We ran DFT-r2SCAN on LuB$_{2}$C$_{2}$ (P4/mbm, No. 127) and found that its unit-cell parameter a is 5.307 Å, its c-axis length is 3.453 Å, its density is 7.535 g cm⁻³, its mean nearest-neighbour distance is 1.736 Å, its min. Lu–1NN distance is 2.632 Å and its maximum distance from Lu to its first-shell neighbors is 2.690 Å. As measured, it has a = 5.321, c = 3.447 Å (neutron powder diffraction). We ran DFT-HSE06 on double perovskite MgLa$_{2}$GeO$_{6}$ (ε$_{biax}$ = -2% in the (0001) plane) and found that its unit-cell parameter a is 5.404 Å, its c-axis length is 13.46 Å, its density is 6.892 g cm⁻³, its mean nearest-neighbour distance is 1.995 Å, its min. La–1NN distance is 2.406 Å and its maximum distance from La to its first-shell neighbors is 2.406 Å. When MgScGa6 (P4/mmm) is calculated with DFT-r2SCAN, the unit-cell parameter a is 5.800 Å, the c-axis length is 4.104 Å, the density is 5.864 g cm⁻³ and the mean nearest-neighbour distance is 2.884 Å. We ran DFT-r2SCAN on TaMoRu2Ni2Si6 (Cm, monoclinic) ([001] axis strained uniaxially by +1%) and found that its unit-cell parameter a is 13.58 Å, its lattice parameter b is 3.893 Å, its c-axis length is 6.857 Å, its density is 7.109 g cm⁻³, its mean nearest-neighbour distance is 2.413 Å and its min. Ru–1NN distance is 2.427 Å.